Calculated properties

r2SCAN predicts that tetragonal SbAsO$_{4}$ (I4$_{1}$/a) (remark: without LO-TO splitting) has a highest-frequency Γ mode without LO–TO splitting of 789 1/cm.
HSEsol gives tetragonal YZn$_{3}$Al$_{4}$ (P4/mmm) a cell volume per atom of 18 Å³ per atom.
LDA gives rhombohedral nickel(II) telluride (R-3m) (+2% uniaxial strain along [1-100]) a cell volume per atom of 20 Å³ per atom. In the lab, unstrained NiTe (P63/mmc) shows a volume of 18.45 Å³/atom (diffraction).
PBEsol gives B2 YZn (Pm-3m) (remark: without LO-TO splitting) a highest-frequency Γ mode without LO–TO splitting of 148 1/cm.
r2SCAN predicts that VWRuC (P-6m2) has an average DOS within approximately ±0.2 eV of the Fermi level of 0.586 states/eV per atom.
PBEsol gives hexagonal CaMoN$_{2}$ (P6$_{3}$/mmc) a C44 of 168.1 GPa, a Voigt-Reuss-Hill Poisson ratio ν$_{VRH}$ of 0.221, a speed of sound (longitudinal, polycrystalline) of 8.566 km s⁻¹, a polycrystalline shear wave velocity of 5.128 km s⁻¹ and a θ$_{D}$ from elastic constants of 759.4 K.
r2SCAN predicts that orthorhombic V$_{2}$B$_{3}$ (Cmcm) (+3% uniaxial strain along [100]) has a cell volume per atom of 8 Å³ per atom. Measurements on unstrained V2B3 (Cmcm) find a volume of 8.41 Å³/atom (diffraction).
MACE-MPA-0 (machine-learned potential) predicts that SrCaN4 (C2) has a lowest zone-center optical phonon frequency (negative if imaginary) of 65.38 1/cm.
HSE06 gives triclinic ordered SbTeSe$_{0.5}$S$_{0.5}$ (P-1) (remark: doubtful: the cells may differ in a second way, such as a distortion that only some of them made, so their differences needn't come from the stated change) a cell volume per atom of 32 Å³ per atom.
AM05 predicts that tetragonal ordered PbS$_{0.25}$Se$_{0.5}$Te$_{0.25}$ (P4/mmm) (+1% biaxial strain in the (001) plane) has an energy relative to the unstrained structure of 2.219 meV/atom and a ⟨σ$_{∥}$⟩ (tension positive) of 1.248 GPa.
PET-MAD-S 1.6 (machine-learned potential) predicts that monoclinic PbZn$_{4}$Te$_{3}$Se$_{2}$ (C2/m) has an enthalpy of formation of -0.4 eV/atom.
PBEsol predicts that trigonal Ti$_{3}$NbGa$_{2}$N$_{2}$ (P3m1) has an average DOS within approximately ±0.2 eV of the Fermi level of 0.485 states/eV per atom, a Hill shear modulus of 111.8 GPa, a polycrystalline Young's modulus (Hill) of 277.0 GPa, a C11 of 309.9 GPa, a C12 of 93.06 GPa and a C13 of 121.2 GPa.
TPSS predicts that SrAu2Zn2 (I4/mmm) has an enthalpy of formation of -0.4 eV/atom.
PET-OMAD-S (machine-learned potential) predicts that In4Al3P6Sb (Cm) (+1.5% shear strain between [001] and [010]) has an energy relative to the unstrained structure of 0.640 meV/atom and a σ$_{shear}$ of 0.570 GPa.
HISS+SOC gives Sc4S4TeSe (C2/m) a cell volume per atom of 24 Å³ per atom.
PET-OMat-S (machine-learned potential) predicts that HgCd3O4 (Pmmm) has a lowest zone-center optical phonon frequency (negative if imaginary) of 59.94 1/cm.
PBEsol gives orthorhombic ordered Sn$_{0.75}$Si$_{0.25}$O$_{2}$ (Cmmm) a Hill shear modulus of 106.1 GPa, a polycrystalline Young's modulus (Hill) of 272.9 GPa, a Voigt-Reuss-Hill Poisson ratio ν$_{VRH}$ of 0.285, a speed of sound (longitudinal, polycrystalline) of 7.413 km s⁻¹, a polycrystalline shear wave velocity of 4.062 km s⁻¹ and a θ$_{D}$ from elastic constants of 605.9 K.
vdW-DF-cx predicts that orthorhombic WAlSe$_{4}$ (Cmmm) has a cell volume per atom of 22 Å³ per atom.
LDA (VWN) predicts that hexagonal HfNiC (P-62m) (remark: doubtful: the average over energy may be far from the value at the Fermi level itself, and can even change the other way) has an average DOS within approximately ±0.2 eV of the Fermi level of 0.298 states/eV per atom.
HSE06 gives SrCaNBr (R-3m) (on the lattice of SrCaNI) a calculated VBM–CBM gap of 2.8 eV.
SevenNet-0 (machine-learned potential) gives orthorhombic RbCsAuBi (Ama2) a bulk modulus of 13 GPa.
HSE06 gives FrCsPtH2 (Cmcm) (remark: doubtful: it includes the strain energy of another functional's geometry) a formation energy referenced to the I4/mmm phases of Fr$_{2}$PtH$_{2}$ and Cs$_{2}$PtH$_{2}$ of 0.485 meV/atom.
PET-OMAD-S (machine-learned potential) gives monoclinic VNbAs$_{2}$P$_{2}$ (Cm) a Hill shear modulus of 93.90 GPa, a polycrystalline Young's modulus (Hill) of 229.0 GPa, a Voigt-Reuss-Hill Poisson ratio ν$_{VRH}$ of 0.219, a speed of sound (longitudinal, polycrystalline) of 6.440 km s⁻¹, a polycrystalline shear wave velocity of 3.861 km s⁻¹ and a θ$_{D}$ from elastic constants of 508.7 K.
r2SCAN+D3(BJ) gives triclinic ordered Al$_{2}$Te$_{0.5}$S$_{2.5}$ (P1) a calculated VBM–CBM gap of 2.1 eV.
HSE06 gives Mg2IrSi2 (P4/mbm) an enthalpy of formation of -0.5 eV/atom.
r2SCAN gives rhombohedral Mo$_{2}$W$_{5}$ (R-3m) a mass density of 16.64 g/cm^3, an average nearest-neighbor distance ⟨d$_{NN}$⟩ of 2.740 angstrom, a unit-cell parameter a of 4.473 angstrom, a cell parameter along the c axis of 19.20 angstrom and a mean Mo-site bond distance (CN = 8) of 2.740 angstrom.
PBEsol predicts that YNiB2 (Amm2) has an enthalpy of formation of -0.3 eV/atom.
GFN1-xTB (tight binding) gives tetragonal TaTi$_{3}$C$_{2}$N$_{2}$ (P4/mmm) a cell volume per atom of 9 Å³ per atom.
r2SCAN predicts that Mg3ZnSeTe3 (Pm) has a lowest zone-center optical phonon frequency (negative if imaginary) of 41.94 1/cm.
GFN1-xTB (tight binding) gives AlInGa4PAs5 (Pmm2) a speed of sound (longitudinal, polycrystalline) of 4.496 km s⁻¹, a polycrystalline shear wave velocity of 2.366 km s⁻¹ and a θ$_{D}$ from elastic constants of 274.9 K.
PBEsol predicts that trigonal Zr$_{3}$C$_{2}$N (P-3m1) has an average DOS within approximately ±0.2 eV of the Fermi level of 0.181 states/eV per atom, a Hill shear modulus of 183.4 GPa, a polycrystalline Young's modulus (Hill) of 440.7 GPa, a C11 of 487.4 GPa, a C12 of 123.0 GPa and a C13 of 131.3 GPa.
PBEsol predicts that tetragonal NaLiSrSiO$_{4}$ (I-4) (-3% biaxial strain in the (001) plane) has a lowest zone-center optical phonon frequency (negative if imaginary) of 131.2 1/cm, a mean electronic dielectric constant ε$_{∞}$ of 3.017, a long-wavelength index of refraction (isotropic average) of 1.737 and a birefringence n$_{∥}$ − n$_{⊥}$ relative to the optic axis of 0.015.